Calculations on trigonal GaBAsSb (#156) with DFT (PBEsol) yield an E_form of 0.22 eV per atom. With DFT (PBEsol), we obtain for tetragonal BaSrHf2O6 (#123) (ε_biax = -1.6% in the (110) plane) a strain along the (110) plane normal of 1.097 %. Calculations on Sc2BN3 (C2/m) with DFT-LDA yield a volume per atom of 9.9 A^3/atom. Calculations on 4H-silicon carbide (ε_biax = +2.4% in the (0001) plane) with Tersoff (force field) yield a volume per atom of 10.5 A^3/atom. Experiment gives unstrained SiC (R3m) a volume of 10.33 Å³/atom (diffraction). Calculations on ferroelectric sodium nitrite (+1.6% strain along the [001] axis, no transverse cell relaxation) with BLYP+D3(BJ) (remark: without LO-TO splitting) yield a highest-frequency Γ mode without LO–TO splitting of 1260 cm-1. When unstrained NaNO2 (ferroelectric, Imm2) is measured, the highest zone-centre phonon is 1320 cm⁻¹ (298 K, nu1 internal mode, A1; only TO frequencies listed). Calculations on La2AuZn (P4/mmm) (+2.4% biaxial strain in the (001) plane) with DFT (PBE) (remark: doubtful) yield a total energy per atom referenced to zero strain of 7.254 meV per atom. With HSE06@PBE, we obtain for a sheet of InTeI (uniaxial strain of +3% parallel to the shortest primitive vector, no Poisson relaxation) an electron affinity (EA) of 4.16 eV. Calculations on W (Im-3m) with SCAN yield a density of states within about 0.2 eV of the Fermi energy of 0.404 states/eV per atom and a mean magnitude of the group velocity on the Fermi surface of 8.775 10⁵ m/s. Calculations on tetragonal W4N3 (#139) (pressurized to 8 GPa) with DFT (PBEsol) yield a density of states within about 0.2 eV of the Fermi energy of 0.715 states/eV per atom. Calculations on orthorhombic Ru3Co (#65) with DFT (PBE) yield a net magnetization of 0.79 Bohr magnetons per atom. With DFT (PBEsol), we obtain for cubic AgBi3 (#221) a density of states within about 0.2 eV of the Fermi energy of 0.751 states/eV per atom. Calculations on trigonal MnFe2 (#164) with DFT (r2SCAN) yield a density of states within about 0.2 eV of the Fermi energy of 0.822 states/eV per atom, a near-E_F spin polarization of 46.83 % and a maximum atom-resolved spin moment of 2.457 μB. With PBE+rVV10L, we obtain for rhombohedral PtTe (#166) (ε_biax = +2% in the (0001) plane) a density of states within about 0.2 eV of the Fermi energy of 0.483 states/eV per atom and a mean magnitude of the group velocity on the Fermi surface of 8.167 10⁵ m/s. Calculations on Si2C (P3m1) with DFT (PBEsol) yield a volume per atom of 12.6 A^3/atom. Calculations on HfTiSi2 (Cmmm) with RPBE (remark: doubtful: it includes the strain energy of another functional's geometry) yield an E_form of -0.38 eV per atom. Calculations on monoclinic Mg3SnO4 (#8) with DFT-LDA yield an E_form of -2.61 eV per atom. Calculations on In2Ga3PAs4 (R3m) with DFT (r2SCAN) yield an a-axis lattice constant of 4.104 Å, a lattice constant c of 50.38 Å, a crystal density of 5.216 g/cc and a mean nearest-neighbor separation of 2.462 Å. Calculations on InGa2AlAs4 (Cm) (on the lattice of InGa2AlP4) with DFT (PBE) yield a mean nearest-neighbor separation of 2.404 Å and an average distance from the As site to its 4 nearest neighbors of 2.434 Å. With optB88-vdW, we obtain for trigonal W2MoReS8 (#156) ((11-20) in-plane biaxial strain of +1.6%, no out-of-plane cell relaxation) a density of states within about 0.4 eV of the Fermi energy of 0.257 states/eV per atom. Calculations on triclinic Cd3Br4Cl2 (#2) (ε_biax = -1.2% in the (100) plane) with DFT-LDA (remark: doubtful) yield an orientationally averaged effective hole mass (harmonic average) of 1.011 m₀. With DFT (r2SCAN), we obtain for monoclinic KH2PO3Te (#8) (under uniaxial strain of +2.4% in the [010] direction) a computed direct band gap of 3.611 eV. With DFT (PBEsol), we obtain for cubic Na2PtH6 (#225) (ε_biax = +1% in the (001) plane) a computed band-gap energy of 3.34 eV. Calculations on monoclinic copper cobalt tin selenide (Cu2CoSnSe4) (#5) with DFT (PBE) yield an E_form of -0.24 eV per atom. With AM05, we obtain for monoclinic Zn6GaAl3O12 (#8) an orientationally averaged effective hole mass (harmonic average) of 1.266 m₀.